First-principles data

compound	symmetry	case	functional	result	experiment
HfV3Pb2C2	P3m1	-	r2SCAN	density 10.50 g/cm3; average nearest-neighbor distance 2.318 Å; unit-cell edge length a 3.242 Å; c-axis length 13.37 Å; average of the 12 shortest interatomic distances from the Pb site 3.129 Å	-
Li2Ta2SeO3	P3m1	-	PBEsol	density 9.112 g/cm3; average nearest-neighbor distance 2.214 Å; unit-cell edge length a 2.988 Å; c-axis length 11.85 Å; average of the 6 shortest interatomic distances from the O site 2.189 Å	-
CaIr2Pb7	I4/mmm	-	r2SCAN	density 11.87 g/cm3; average nearest-neighbor distance 2.976 Å; unit-cell edge length a 4.778 Å; c-axis length 22.98 Å; mean distance between the Pb site and its first-shell neighbors 3.185 Å	-
C3H6WN2O6	P21/m	-	r²SCAN+rVV10	density 3.144 g/cm3; average nearest-neighbor distance 1.227 Å; unit-cell edge length a 7.263 Å; unit-cell parameter b 6.671 Å; c-axis length 8.356 Å; β (conventional cell) 114.1 degrees	-
LiLuNiPb	F-43m	+1% biaxial strain in the (001) plane	HSE06	density 10.57 g/cm3; average nearest-neighbor distance 2.838 Å; shortest Li nearest-neighbour distance 2.838 Å; maximum first-shell bond length around lithium 2.838 Å; ε_zz (z normal to the (001) plane) -0.746 %	-
SnGaCl5	Immm	-	r2SCAN	density 3.100 g/cm3; average nearest-neighbor distance 2.409 Å; unit-cell edge length a 4.856 Å; unit-cell parameter b 7.999 Å; c-axis length 10.09 Å; mean distance between the Cl site and its first-shell neighbors 2.375 Å	-
GeCu3O4	Pc	-	PBEsol	density 5.774 g/cm3; average nearest-neighbor distance 1.837 Å; unit-cell edge length a 5.375 Å; unit-cell parameter b 6.806 Å; c-axis length 5.334 Å; β (conventional cell) 105.3 degrees	-
InAl4P2As3	Imm2	-	r2SCAN	density 3.709 g/cm3; average nearest-neighbor distance 2.424 Å; unit-cell edge length a 4.007 Å; unit-cell parameter b 20.11 Å; c-axis length 5.662 Å; average of the 4 shortest interatomic distances from the Al site 2.423 Å	-
In2Au4SbBi	Cccm	-	PBEsol	density 12.17 g/cm3; average nearest-neighbor distance 2.808 Å; unit-cell edge length a 8.179 Å; unit-cell parameter b 11.36 Å; c-axis length 7.925 Å	-
Cu3Pt9Al4	Amm2	-	r2SCAN	density 15.09 g/cm3; average nearest-neighbor distance 2.582 Å; unit-cell edge length a 8.031 Å; unit-cell parameter b 7.697 Å; c-axis length 7.314 Å; mean distance between the Cu site and its first-shell neighbors 2.721 Å	-
MoV2Ge	Ama2	-	r2SCAN	density 8.100 g/cm3; average nearest-neighbor distance 2.460 Å; unit-cell edge length a 4.781 Å; unit-cell parameter b 6.802 Å; c-axis length 6.821 Å; average of the 14 shortest interatomic distances from the V site 2.791 Å	-
Na2AgAsSeS3	Cm	-	PBEsol	density 3.633 g/cm3; average nearest-neighbor distance 2.397 Å; unit-cell edge length a 7.765 Å; unit-cell parameter b 7.782 Å; c-axis length 6.499 Å; β (conventional cell) 109.9 degrees	-
PbCd3S2Se2	R3m	-	HSE06	density 5.414 g/cm3; average nearest-neighbor distance 2.639 Å; unit-cell edge length a 4.263 Å; c-axis length 44.80 Å; mean distance between the Pb site and its first-shell neighbors 2.871 Å	-
ZrMoGaC	P3m1	-	r2SCAN	density 7.506 g/cm3; average nearest-neighbor distance 2.339 Å; unit-cell edge length a 3.189 Å; c-axis length 27.02 Å; average of the 3 shortest interatomic distances from the Mo site 2.142 Å	-
PrSeCl	P4/nmm	-	PBEsol	density 6.092 g/cm3; average nearest-neighbor distance 2.920 Å; unit-cell edge length a 4.257 Å; c-axis length 7.682 Å; average of the 13 shortest interatomic distances from the Se site 3.396 Å	-
ReCoGe	P-62m	-	PBEsol	density 13.82 g/cm3; average nearest-neighbor distance 2.352 Å; unit-cell edge length a 5.867 Å; c-axis length 3.842 Å; average of the 11 shortest interatomic distances from the Re site 2.720 Å	-
FeCo3Au3	R3m	-	PBEsol	density 14.19 g/cm3; average nearest-neighbor distance 2.578 Å; unit-cell edge length a 2.742 Å; c-axis length 44.40 Å; average of the 12 shortest interatomic distances from the Au site 2.718 Å	-
Zr3TiSe8	Immm	-	HSE06	density 5.173 g/cm3; average nearest-neighbor distance 2.577 Å; unit-cell edge length a 8.988 Å; unit-cell parameter b 9.039 Å; c-axis length 15.07 Å	-
Zr2Cd3Ga	Fmmm	-	r2SCAN	density 8.012 g/cm3; average nearest-neighbor distance 2.814 Å; unit-cell edge length a 6.457 Å; unit-cell parameter b 9.352 Å; c-axis length 16.18 Å; average of the 3 shortest interatomic distances from the Cd site 2.711 Å	-
CuPd4In	Cmmm	-	r2SCAN	density 11.07 g/cm3; average nearest-neighbor distance 2.696 Å; unit-cell edge length a 4.086 Å; unit-cell parameter b 10.89 Å; c-axis length 4.073 Å; average of the 12 shortest interatomic distances from the Cu site 2.761 Å	-
YBa2Ag3O6	P4/mmm	-	r2SCAN	density 6.360 g/cm3; average nearest-neighbor distance 2.220 Å; unit-cell edge length a 4.064 Å; c-axis length 12.38 Å; mean distance between the Ag site and its first-shell neighbors 2.040 Å	-
Ti3Co4	I4/mmm	-	r2SCAN	density 6.806 g/cm3; average nearest-neighbor distance 2.535 Å; unit-cell edge length a 2.995 Å; c-axis length 20.64 Å; average of the 14 shortest interatomic distances from the Co site 2.727 Å	-
TlOI	Pmmn	-	r²SCAN+D3(BJ)	density 7.387 g/cm3; average nearest-neighbor distance 2.463 Å; unit-cell edge length a 3.970 Å; unit-cell parameter b 4.149 Å; c-axis length 9.480 Å; average of the 2 shortest interatomic distances from the I site 2.945 Å	-
Ba2PdO3	Immm	-	r2SCAN	density 6.784 g/cm3; average nearest-neighbor distance 2.258 Å; unit-cell edge length a 3.844 Å; unit-cell parameter b 4.104 Å; c-axis length 13.31 Å; average of the 7 shortest interatomic distances from the Ba site 2.768 Å	a = 3.836, b = 4.08, c = 13.335 Å (powder X-ray diffraction, on the paper's own axes)